According to SevenNet-l3i5 (machine-learned potential), Zn3GeS4 (Pmm2) has a wavenumber of the lowest-lying optical phonon at the Brillouin zone centre (negative if imaginary) of 31.53 cm-1.

According to PBEsol+DMFT, CrBiS2 (C2/m, No. 12) has a largest long-lived d-shell local moment in the paramagnetic state of 3.099 μB and a maximum instantaneous local moment of a d shell of 3.322 μB.

At the r²SCAN level, HgPb4Se5 (R-3m) shows an average volume per atom of 28.2 Å3/atom.

At the GGA-PBEsol level, Li8TeSe3O16 (P2, No. 3) shows an average volume per atom of 10.1 Å3/atom.

At the PET-OMat-S (machine-learned potential) level, NaYCl2Br2 (R3m, No. 160) shows a formation energy from the elements of -2.03 eV per atom.

At the GGA-PBEsol level, AlSiO3 (P-31m) (+1% uniaxial strain along [1-100]) shows an average volume per atom of 10.9 Å3/atom.

According to SCAN, SbNiF6 (R-3) (at 3 GPa) has a DOS near EF (about ±0.2 eV) of 0.226 states/eV per atom, an electron spin polarization in an energy window around EF of -86.25 % and a largest atomic spin magnetic moment of 1.703 μB.

At the r²SCAN level, PbSn2ZnTe4 (Pmm2, No. 25) (at 0.5 gigapascals) shows a calculated bandgap energy of 0.00 eV.

According to HSE06+D3, C7H5P (Pc, No. 7) has an average volume per atom of 12.5 Å3/atom.

According to MACE-MPA-0 (machine-learned potential), CsAg2OCl (P4/mmm, No. 123) (remark: doubtful: it relaxed to a cell whose proportions differ from the given one's by over 8%) has an average volume per atom of 27.5 Å3/atom.

At the PET-MAD-S 1.6 (machine-learned potential) level, AgPd2Zn (Fm-3m, No. 225) (input cell with Fm-3m symmetry) shows a B0 of 130 GPa.

At the BLYP level, MoTa2Se4 (C2/m, No. 12) shows a DOS near EF (about ±0.2 eV) of 0.550 states/eV per atom.

In the lab, ZrAl3 (I4/mmm) shows a Poisson's ratio of 0.19 (single crystal) and a Debye temperature of 577 K (single crystal, 295 K, from elastic constants, ultrasonic velocities). According to r²SCAN, cubic ZrAl3 has an isotropic Poisson ratio (VRH) of 0.227, a polycrystalline longitudinal sound velocity of 7.088 km/s, a vt (polycrystal) of 4.215 km/s and an elastic Debye temperature θD of 540.2 K.

At the r²SCAN level, MgAg2F8 (I422, No. 97) (remark: doubtful: two programs disagree under PBEsol) shows a reflectance (589 nm) of 17.31 % and a k at 589 nm of 0.438.

At the r²SCAN level, FeNi6Zn (P4/mmm, No. 123) shows a calculated bandgap energy of 0.00 eV.

At the PET-OMat-S (machine-learned potential) level, W8Zn (I4/mmm, No. 139) shows a formation energy from the elements of 0.14 eV per atom.

At the HSE level, Rb3NbCO8 (Cm) shows an average volume per atom of 18.0 Å3/atom.

According to GGA-PBEsol, In7AlN4P4 (P3m1, No. 156) has a formation energy from the elements of -0.02 eV per atom.

At the HSE level, Ba2IrZnO6 (Fm-3m) shows a largest atomic spin magnetic moment of 1.619 μB.

At the SCAN level, YLuH2O2S2 (Pm) shows a CBM effective mass of 1.32 m_e.

At the PET-OMAD-S (machine-learned potential) level, Hf3Ti3CoSeS (P-6) (+0.8% biaxial strain in the (0001) plane) shows an average volume per atom of 16.1 Å3/atom.

According to GGA-PBEsol, Cs4CrSe4 (I-42m) has a density of 4.249 g/cc, an avg. NN distance rNN of 2.874 Å, a lattice constant a of 7.085 Å, a lattice parameter c of 14.01 Å and a mean radius of the first coordination shell around the selenium site of 2.315 Å.

At the r²SCAN level, V2C (P-3m1) shows a wavenumber of the lowest-lying optical phonon at the Brillouin zone centre (negative if imaginary) of 221.5 cm-1.

At the HSE level, HfPt6Ge6 (P6/mmm, No. 191) (remark: doubtful: it includes the strain energy of another functional's geometry) shows a formation energy from the elements of -0.34 eV per atom.

At the GGA-PBEsol level, Mg3La3Pt2Ag (P-62m, No. 189) shows a DOS near EF (about ±0.2 eV) of 0.732 states/eV per atom.

According to SG4, Mg2PtGaO6 (R3) has a DOS near EF (about ±0.2 eV) of 0.503 states/eV per atom.

According to MACE-MPA-0+D3(BJ) (machine-learned potential), Cu2In2S3Te (C2, No. 5) has an average volume per atom of 23.0 Å3/atom.

At the MACE-MPA-0 (machine-learned potential) level, Mn2FePd6 (Fmmm, No. 69) (remark: not the ground state; without LO-TO splitting) shows a highest-frequency Γ mode without LO–TO splitting of 228 cm-1.

At the r²SCAN level, CuMoO4-III ((001) biaxial strain, ε = -2%) shows a largest atomic spin magnetic moment of 0.663 μB, an energy relative to the unstrained structure of 6.266 meV atom⁻¹ and an average of the two in-plane principal stresses (tension taken as positive) of -4.358 GPa.

At the r²SCAN+D3(BJ) level, SiSe2 (P-3m1, No. 164) ((0001) biaxial strain, ε = +1.5%) shows a CBM effective mass of 0.32 m_e.

According to MACE-MPA-0 (machine-learned potential), BaNi3 (R-3m, No. 166) ((0001) plane strained biaxially by +3%, remaining dimensions unchanged) has an energy relative to the unstrained structure of 23.30 meV atom⁻¹ and an average of the two in-plane principal stresses (tension taken as positive) of 5.796 GPa.

According to r²SCAN+D3(BJ)-ATM, C22H18N4O6S2 (P21/c, No. 14) (uniaxial strain ∥ [100]: +0.5%) (remark: doubtful) has a hole conductivity effective mass (directional harmonic mean) of 4.647 m_e.